With r²SCAN+rVV10, we obtain for the (010) surface of W3Mo2O15 (space group Cc) an electron affinity (semilocal DFT) of 6.26 eV and a semilocal IP of 8.92 eV.

Calculations on CaYSi2Te6 (space group P21) with r²SCAN+rVV10 yield a ΔE_f of -0.78 eV atom⁻¹.

With r²SCAN, we obtain for the neutral strontium vacancy (V_Sr) in tetragonal Sr2ThSi4O12 (space group #125) a M_tot(with vacancy) − M_tot(pristine) of 0.00 μB.

Calculations on the (100) surface of WTeSe (space group C2/m) with r²SCAN+rVV10 yield a specific surface energy of 0.17 J/m2.

With r²SCAN+rVV10, we obtain for tetragonal KIn(SH)4 (space group #82) a net magnetic moment μ of 0.00 μB per atom.

With r²SCAN, we obtain for monoclinic Nb20Co3Pt6Al (space group #6) a D_calc of 10.82 g/cm³, an energy relative to competing phases of 28 meV per atom and a DOS(E_F) of 0.75 per eV per atom.

With r²SCAN, we obtain for orthorhombic Co2Pd2Pt (space group #63) a net magnetic moment μ of 1.05 μB per atom.

As measured, Ca2Nb2O7 (P21) has a volume of 12.75 Å³/atom (diffraction). Calculations on monoclinic Ca2Nb2O7 (space group #4) with r²SCAN yield a cell volume per atom of 12.7 A^3/atom.